Computed values

[DFT-PBEsol] In2AlP2As in Imm2, uniaxial strain ε = -1% along [010]: cell volume per atom = 24 Å3/atom
[BLYP] ThPb in R-3m: Fermi velocity averaged over the Fermi surface = 4.442 10⁵ m/s, relative total energy (I41/amd phase taken as zero) = 44.90 meV atom⁻¹
[SevenNet-0+D3(BJ) (machine-learned potential)] Cs4BiTaF12 in P-3m1: isotropic shear modulus μ (Hill approximation) = 5.42 GPa, E_Hill = 14.35 GPa, C11 = 24.96 GPa, C12 = 10.93 GPa, C13 = 8.96 GPa, C33 = 16.66 GPa
[DFT-PBEsol] Be12Ta in I4/mmm: mass per unit volume = 4.281 g/cm3, average nearest-neighbour interatomic distance = 2.163 Å, mean distance between the tantalum site and the 20 closest atoms = 2.680 Å [observed: density 4.18 g/cm³ (given as specific gravity)]
[PBE+D3(BJ)] CdZn2P2 in P-42m, at 15 GPa: computed electronic band gap = 0.0 eV
[rSCAN] CrFeBr6, 2D sheet (remark: not the ground state): conduction band minimum below the vacuum level = 6.0 eV
[B3LYP] ordered Zr0.5Ti0.5O2 in P2_1/m: computed Eg^dir = 4.642 eV [observed: Zr0.5Ti0.5O2 (alloy, Pbcn): band gap 3.65 eV (diffuse reflectance at room temperature)]
[GW (G0W0@PBE)] SrZrO3 in R3m: computed Eg^dir = 5.519 eV
[DFT-PBEsol] Ge4TeSe3 in R3m, at 8 GPa (remark: without LO-TO splitting): highest optical phonon frequency at Γ = 186 cm-1
[PBE0@PBE] cubic barium zirconate in Pm-3m, +2.4% biaxial strain parallel to (110): computed electronic band gap = 5.4 eV [observed: unstrained BaZrO3 (cubic perovskite, Pm-3m): band gap 5.3 eV]
[PET-OMAD-S+D3(BJ) (machine-learned potential)] BaPbSn2O6 in Amm2, +1% biaxial strain parallel to (001) (remark: without LO-TO splitting): highest optical phonon frequency at Γ = 672 cm-1
[PBE+U+D3(BJ)] AuGaO2 in P3m1: Fermi velocity averaged over the Fermi surface = 1.288 10⁵ m/s